First-principles data

## YP2O6F in Imma
r2SCAN meta-GGA results
atomic volume: 15.6 Å³/atom

## Sr2OsH6 in Fm-3m
r2SCAN meta-GGA results
mass per unit volume: 5.58 g/cm³
energy relative to competing phases: -191 meV atom⁻¹
E_coh: 3.55 eV per atom

## BaSiF6 in R-3
r²SCAN+rVV10 results
magnetic moment: 0.00 μB per atom

## Li2ZrF6 in P-31m
HSE06 hybrid DFT results
remark: without LO-TO splitting
ω_max(Γ): 579 cm⁻¹

## LiCd2Ge in F-43m
r2SCAN meta-GGA results
magnetic moment: 0.00 μB per atom

## Ba2BiSbO6 in R-3
HSE06 hybrid DFT results
atomic volume: 15.6 Å³/atom
expt.: volume = 15.66 Å³/atom (diffraction)

## ScZrSi3 in Pmmn
r2SCAN meta-GGA results
ΔH_f: -0.73 eV per atom

## α-SrAl2O4
r2SCAN meta-GGA results
low-frequency dielectric constant: 8.8

## CsVTeO6 in C2
r2SCAN meta-GGA results
magnetic moment: 0.00 μB per atom

## LuScNi2B8 in Amm2
DFT (PBEsol) results
mass per unit volume: 6.66 g/cm³
electronic density of states at the Fermi level N(E_F): 0.32 per eV per atom

## Na2YInO4 in R-3m
HSE06 hybrid DFT results
calculated bandgap energy: 3.98 eV

## Cs2Nb3ReO12 in R3m, non-spin-polarized
r2SCAN meta-GGA results
calculated bandgap energy: 2.43 eV